Zr2VAg [P4/mmm]
functional: RPA@r2SCAN
heat of formation: 0.03 eV atom⁻¹

CSe2 [Pnma], at a pressure of 2 GPa
functional: HSE06+D3
calculated minimum direct band gap: 2.713 eV

KNaNb2O6 [Cm]
functional: PBEsol
remark: doubtful
harmonic mean of the directional hole effective masses: 1.524 m₀

In3GaNAs3 [R3m], at a pressure of 4 GPa
functional: r2SCAN
cell volume per atom: 22.8 Å³/atom

Ru3Ni3Ge2Si2 [Cm]
functional: PET-OMat-S (machine-learned potential)
VRH shear modulus G: 54.09 GPa
VRH-averaged elastic modulus E: 145.9 GPa
νH: 0.348
polycrystalline longitudinal elastic wave velocity vl: 5.379 km s⁻¹
polycrystalline shear wave velocity: 2.594 km s⁻¹
θD from elastic constants: 359.7 K

Mo4Cr3WMn4In4 [P-43m]
functional: r2SCAN
remark: doubtful
cell volume per atom: 16.5 Å³/atom

CSi7 [I-42m]
functional: GFN1-xTB (tight binding)
cell volume per atom: 18.7 Å³/atom

B19 TiAu [Pmma], +1.5% [010] uniaxial strain
functional: LDA
mean density of states in a window of roughly ±0.2 eV centred on EF: 1.268 states/eV per atom
⟨vF⟩: 2.407 10⁵ m/s
electron spin polarization in an energy window around EF: 3.95 %
largest on-site spin moment: 0.289 μB
lab value: unstrained TiAu (orthorhombic Pmma): ordered moment 0.15 μB (for Ti, neutron diffraction)

LaFe4Al8 [I4/mmm], -0.75% biaxial strain in the (001) plane
functional: PBEsol
out-of-plane strain ε⊥ for the (001) orientation: 0.292 %

Zr6GaP2 [P-62m], +3% (0001) biaxial strain
functional: PET-OMat-S (machine-learned potential)
cell volume per atom: 19.9 Å³/atom

Sc3Zn4Si4 [Immm]
functional: PBEsol
cell volume per atom: 15.9 Å³/atom

BaTa7O9 [P4/mmm]
functional: r2SCAN
mean density of states in a window of roughly ±0.4 eV centred on EF: 0.189 states/eV per atom